Calculated properties

Task: estimate the PBEsol result for Au3In2Sn in C2/m.
Answer: lattice constant a 8.234 angstrom, b 5.346 angstrom, c-axis length 6.153 angstrom, ρ_calc 12.47 g cm⁻³, mean nearest-neighbour distance 2.736 angstrom and β angle of the conventional unit cell 112.5 deg

Task: estimate the LDA result for alpha-GaPO4 in P3121 (at 16 GPa).
Answer: lattice constant a 4.375 angstrom, c-axis length 10.52 angstrom, ρ_calc 4.705 g cm⁻³, mean nearest-neighbour distance 1.570 angstrom, minimum distance from O to its nearest neighbors 1.526 angstrom and maximum first-shell O–neighbour separation r_max 1.528 angstrom
Experiment gives GaPO4 (P3121) at ambient pressure a = 4.903, c = 11.051 Å (291 K, powder X-ray diffraction). Experiment gives GaPO4 (trigonal, P3121) at ambient pressure a density of 3.567 g/cm³.

Task: estimate the PBE result for KGeAsCl2 in P-6m2 (at 1.5 GPa).
Answer: lattice constant a 4.363 angstrom, c-axis length 8.693 angstrom, ρ_calc 2.984 g cm⁻³, mean nearest-neighbour distance 2.652 angstrom, minimum distance from As to its nearest neighbors 2.519 angstrom and maximum first-shell As–neighbour separation r_max 2.519 angstrom

Q: What does PBE give for LaCrGe3 in P63/mmc (spins alternating (0001) planes)?
A: The lattice constant a is 6.217 angstrom, the c-axis length is 5.813 angstrom, the ρ_calc is 6.977 g cm⁻³ and the mean nearest-neighbour distance is 2.647 angstrom.
In experiments on LaCrGe3 (hexagonal perovskite, P63/mmc), a = 6.169, c = 5.752 Å (5 K, neutron powder diffraction).

Task: estimate the PBEsol result for Ti5NbN6 in C2/m (-1.5% biaxial strain in the (001) plane).
Answer: lattice constant a 9.787 angstrom, b 2.950 angstrom, c-axis length 8.486 angstrom, ρ_calc 6.189 g cm⁻³, mean nearest-neighbour distance 2.082 angstrom and minimum distance from Nb to its nearest neighbors 2.151 angstrom

Task: estimate the PBE result for cubic SrHfO3 in Pm-3m (at 3 GPa).
Answer: lattice constant a 4.114 angstrom, ρ_calc 7.490 g cm⁻³, mean nearest-neighbour distance 2.228 angstrom, minimum distance from Hf to its nearest neighbors 2.057 angstrom, maximum first-shell Hf–neighbour separation r_max 2.057 angstrom and relative volume change -1.754 %
In the lab, SrHfO3 (E2_1 (perovskite type), Pm-3m) at ambient pressure shows a = 4.08 Å. In the lab, SrHfO3 (perovskite) at ambient pressure shows a density of 7.74 g/cm³ (from unit-cell volume).

Task: estimate the PBE result for MnSe in R-3m (at 6 GPa).
Answer: lattice constant a 3.725 angstrom, c-axis length 9.086 angstrom, ρ_calc 6.109 g cm⁻³, mean nearest-neighbour distance 2.630 angstrom, minimum distance from Se to its nearest neighbors 2.630 angstrom and maximum first-shell Se–neighbour separation r_max 2.630 angstrom
Experiment gives MnSe (Fm-3m) at ambient pressure a density of 5.45 g/cm³.

Q: What does PBEsol give for CdZn3O4 in Pm?
A: The lattice constant a is 5.370 angstrom, the b is 3.300 angstrom, the c-axis length is 5.802 angstrom, the ρ_calc is 6.017 g cm⁻³, the mean nearest-neighbour distance is 1.991 angstrom and the β angle of the conventional unit cell is 90.47 deg.